## ZrWTa2C4 [Cmmm, #65], constrained to the Ta2WTiC4 lattice
hybrid DFT (HSE06) results
computed band gap: 0.00 eV

## NbBiO4 [P2/c, #13]
evGW0@r2SCAN results
computed band gap: 3.36 eV
lab value: NbBiO4 (phase not stated): band gap 3.5 eV

## Ag2KSbSe4 [I-42m, #121], under biaxial strain of +0.5% in the (100) plane
r2SCAN+SOC results
computed band gap: 0.30 eV

## CsAgSiF6 [P312]
MVS results
computed band gap: 4.25 eV

## MgCuAgSiTe4 [I-4, #82], constrained to the AgCuCdSiTe4 lattice
hybrid DFT (HSE06) results
computed band gap: 1.48 eV

## RuZrLiAs [F-43m, #216], constrained to the LiZrRuSb lattice
MN12-SX results
computed band gap: 0.71 eV

## Co2CaB2N [I4/mmm, #139]
DFT (r2SCAN) results
computed band gap: 0.00 eV

## C15b Laves phase SnCu4Mg, under biaxial strain of -2% in the (001) plane
hybrid DFT (HSE06) results
computed band gap: 0.00 eV

## HgMgNa2F6 [R3, #146]
r2SCAN+SOC results
computed band gap: 3.50 eV

## SnHfS4 [P3m1, #156], (0001) biaxial strain, ε_∥ = +1.5%, ε_⊥ = 0
GW (G0W0@HSE06) results
computed band gap: 2.37 eV

## Au2MgGeO4 [I-4, #82]
DFT (PBEsol) results
computed band gap: 0.00 eV

## tetragonal PtS, under biaxial strain of -4.5% in the (100) plane
GFN1-xTB (tight binding) results
computed band gap: 0.00 eV
lab value: unstrained PtS (tetragonal, B17, P42/mmc): optical gap 0.8 eV (polycrystal)

## V2NbN [C2/m, #12]
hybrid DFT (HSE06) results
computed band gap: 0.00 eV

## Ga3Pd2La [P6/mmm, #191]
hybrid DFT (HSE06) results
computed band gap: 0.00 eV

## ZnSe [P6222, #180]
hybrid DFT (HSE06) results
computed band gap: 1.64 eV
lab value: ZnSe (F-43m): band gap 2.7 eV (bulk)

## ScSbSe3 [P21/m, #11], [100] axis strained uniaxially by +2%
HSE06+D3(BJ) results
computed band gap: 0.99 eV

## AlRu2Sc2 [Immm, #71]
PBEsol+DMFT results
computed band gap: 0.00 eV

## ordered Zn0.25Cd0.75Te [Pmm2, #25]
DFT (r2SCAN) results
computed band gap: 1.24 eV

## WSi3C4 [Amm2, #38], under biaxial strain of -1.5% in the (001) plane
hybrid DFT (HSE06) results
computed band gap: 0.00 eV

## delafossite PdCoO2 [R-3m], +1.2% shear strain between [11-20] and [0001]
OFR2 results
computed band gap: 0.00 eV
lab value: unstrained PdCoO2 (R-3m): band gap 0 eV (a metal, no gap)

## Ti2WVSi4 [Pmm2, #25]
MS-PBEl results
computed band gap: 0.00 eV

## Ag2SrGeSi [Fmm2, #42]
DFT-LDA results
computed band gap: 0.00 eV

## Pd2Si3 [P63/mmc], on the lattice of Ni2Si3
hybrid DFT (HSE06) results
computed band gap: 0.00 eV

## HgBa2O2Cl2 [C2/m, #12]
r2SCAN+D3(BJ)-ATM results
computed band gap: 4.05 eV